{"compound": "hexagonal EuYbSn", "space_group": "No. 194", "method": "r2SCAN", "main component V_zz of the EFG tensor at Eu [×10²¹ V/m²]": 0.47, "asymmetry parameter of the electric field gradient at Eu": 0.00, "Eu quadrupolar coupling magnitude [MHz]": 10.2, "highest zero-field quadrupole resonance frequency of the Eu nuclei [MHz]": 3.06, "main component V_zz of the EFG tensor at Sn [×10²¹ V/m²]": 5.24, "asymmetry parameter of the electric field gradient at Sn": 0.00}
{"compound": "trigonal BiSc(PO4)2", "space_group": "No. 164", "method": "r2SCAN", "main component V_zz of the EFG tensor at Bi [×10²¹ V/m²]": -25.2, "asymmetry parameter of the electric field gradient at Bi": 0.00, "Bi quadrupolar coupling magnitude [MHz]": 257, "highest zero-field quadrupole resonance frequency of the Bi nuclei [MHz]": 42.8, "main component V_zz of the EFG tensor at Sc [×10²¹ V/m²]": -2.99, "asymmetry parameter of the electric field gradient at Sc": 0.00}
{"compound": "triclinic K2TlRuCl6", "space_group": "No. 2", "method": "r2SCAN+rVV10", "main component V_zz of the EFG tensor at K [×10²¹ V/m²]": 0.68, "asymmetry parameter of the electric field gradient at K": 0.52, "K quadrupolar coupling magnitude [MHz]": 0.996, "highest zero-field quadrupole resonance frequency of the K nuclei [MHz]": 0.520, "main component V_zz of the EFG tensor at Tl [×10²¹ V/m²]": 6.42, "asymmetry parameter of the electric field gradient at Tl": 0.82}
{"compound": "beta-cristobalite SiO2", "space_group": "No. 227", "lab value": "SiO2 (P41212): field gradient asymmetry 0.125 (for O), quadrupole coupling 5.3 MHz (for O, for ¹⁷O)", "method": "r2SCAN", "main component V_zz of the EFG tensor at Si [×10²¹ V/m²]": 0.00, "main component V_zz of the EFG tensor at O [×10²¹ V/m²]": 10.2, "asymmetry parameter of the electric field gradient at O": 0.00, "O quadrupolar coupling magnitude [MHz]": 6.30, "highest zero-field quadrupole resonance frequency of the O nuclei [MHz]": 1.89}
{"compound": "orthorhombic La3NBr6", "space_group": "No. 61", "method": "r2SCAN+rVV10", "main component V_zz of the EFG tensor at N [×10²¹ V/m²]": 0.65, "asymmetry parameter of the electric field gradient at N": 0.50, "N quadrupolar coupling magnitude [MHz]": 0.323, "highest zero-field quadrupole resonance frequency of the N nuclei [MHz]": 0.283}
{"compound": "orthorhombic La3Fe2Ga9", "space_group": "No. 71", "method": "r2SCAN", "main component V_zz of the EFG tensor at Fe [×10²¹ V/m²]": -4.01, "asymmetry parameter of the electric field gradient at Fe": 0.32}
{"compound": "monoclinic CaSe2O6", "space_group": "No. 14", "method": "r2SCAN", "main component V_zz of the EFG tensor at Ca [×10²¹ V/m²]": 2.64, "asymmetry parameter of the electric field gradient at Ca": 0.48, "Ca quadrupolar coupling magnitude [MHz]": 2.60, "highest zero-field quadrupole resonance frequency of the Ca nuclei [MHz]": 0.544}
{"compound": "BaCa5", "space_group": "Cm", "method": "r2SCAN", "main component V_zz of the EFG tensor at Ba [×10²¹ V/m²]": 6.66, "asymmetry parameter of the electric field gradient at Ba": 0.33, "Ba quadrupolar coupling magnitude [MHz]": 38.0, "highest zero-field quadrupole resonance frequency of the Ba nuclei [MHz]": 19.3}
{"compound": "trigonal AgBiSe2", "space_group": "No. 164", "method": "r2SCAN+rVV10", "main component V_zz of the EFG tensor at Se [×10²¹ V/m²]": 1.62, "asymmetry parameter of the electric field gradient at Se": 0.00}
{"compound": "CaIn2P2", "space_group": "R-3m", "method": "r2SCAN+rVV10", "main component V_zz of the EFG tensor at Ca [×10²¹ V/m²]": 0.52, "asymmetry parameter of the electric field gradient at Ca": 0.00, "Ca quadrupolar coupling magnitude [MHz]": 0.518, "highest zero-field quadrupole resonance frequency of the Ca nuclei [MHz]": 0.111, "main component V_zz of the EFG tensor at In [×10²¹ V/m²]": -10.4, "asymmetry parameter of the electric field gradient at In": 0.00}
{"compound": "orthorhombic Rb2PH", "space_group": "No. 62", "method": "r2SCAN+rVV10", "main component V_zz of the EFG tensor at H [×10²¹ V/m²]": 1.76, "asymmetry parameter of the electric field gradient at H": 0.01, "H quadrupolar coupling magnitude [MHz]": 0.121, "highest zero-field quadrupole resonance frequency of the H nuclei [MHz]": 0.091}
{"compound": "NaTeF5", "space_group": "Pnma", "method": "r2SCAN", "main component V_zz of the EFG tensor at Na [×10²¹ V/m²]": 0.92, "asymmetry parameter of the electric field gradient at Na": 0.27, "Na quadrupolar coupling magnitude [MHz]": 2.31, "highest zero-field quadrupole resonance frequency of the Na nuclei [MHz]": 1.17, "main component V_zz of the EFG tensor at Te [×10²¹ V/m²]": -38.9, "asymmetry parameter of the electric field gradient at Te": 0.02}